We ran optB88-vdW on ordered Ga0.75Al0.25P0.5As0.5 (#156) (uniaxial [1-100] strain of +0.8%) and found that its calculated direct gap E_g,dir is 0.808 eV.
When tetragonal copper(I) tetraiodomercurate(II) (uniaxial [001] strain of -1.5%) is calculated with DFT-LDA, the V/N is 30.9 Å³ per atom. When unstrained Cu2HgI4 (I-42m) is measured, the volume is 32.45 Å³/atom (diffraction).